Simulation summary

Al4NP2As (Pm)
functional: GFN1-xTB (tight binding)
volume per atom: 19.0 Å3/atom

Al2PSb (R3m), under 2 GPa
functional: PET-OMAD-S (machine-learned potential)
volume per atom: 23.7 Å3/atom

Ba2ReH7 (Cm)
functional: HSE06 hybrid DFT
volume per atom: 14.4 Å3/atom

Ta3NbMo2 (P4/mmm)
functional: HSE12s
volume per atom: 17.0 Å3/atom

3R-zinc indium sulfide, under biaxial strain of +0.5% in the (0001) plane
functional: HSE06+D3
volume per atom: 23.0 Å3/atom
lab value: unstrained ZnIn2S4 (R3m): volume 22.65 Å³/atom (diffraction)

AlGa3P2Bi2 (C2)
functional: DFT (PBEsol)
volume per atom: 25.2 Å3/atom

Ba2PSbO6 (Fm-3m)
functional: DFT (PBEsol)
volume per atom: 13.0 Å3/atom

Rb3LaCl6 (R-3)
functional: HSE06 hybrid DFT
volume per atom: 39.0 Å3/atom